Computed values

[r²SCAN] Al2Co in No. 139: compression modulus = 160 GPa
[HSE06@PBE] Ca4KAsO3 in No. 187, -3% equibiaxial strain in (10-10), other strain components zero: calculated energy band gap = 2.1 eV
[PBE+U] AgVSi2O6 in C2/c: ΔHf = -2.6 eV atom⁻¹
[PBE+D3(BJ)] ordered BiSbS0.5Te2.5 in No. 6, uniaxially strained by +1.5% along [100]: longest Bi bond length in the first coordination shell = 3.256 Å, mean transverse normal strain = -0.516 %
[GGA-PBEsol] Mg3PSb in P3m1, at 4 GPa: unit-cell parameter a = 4.267 Å, lattice parameter c = 6.665 Å, ρ_calc = 3.566 g cm⁻³, nearest-neighbor distance averaged over all atoms = 2.645 Å, shortest bond length from Sb to its first coordination sphere = 2.708 Å, longest Sb bond length in the first coordination shell = 2.976 Å
[BLYP+U] 15R-ZnS in No. 160, pressurized to 6 GPa: calculated energy band gap = 3.1 eV [measured: ZnS (zincblende, F-43m) at ambient pressure: band gap 3.8 eV (direct)]
[GGA-PBEsol] PtFe in No. 221, same cell size and shape as FeCo: density of states within about 0.2 eV of the Fermi energy = 1.364 states/eV per atom, Fermi-surface average of vF = 3.715 10⁵ m/s, spin polarization P close to the Fermi level = -43.74 %, largest local magnetic moment (spin contribution) = 2.424 μB [measured: unstrained PtFe (P4/mmm): ordered moment 2.8 μB (for Fe)]
[r²SCAN] W5Mo2N7 in P-6m2: atomic volume = 10 A^3/atom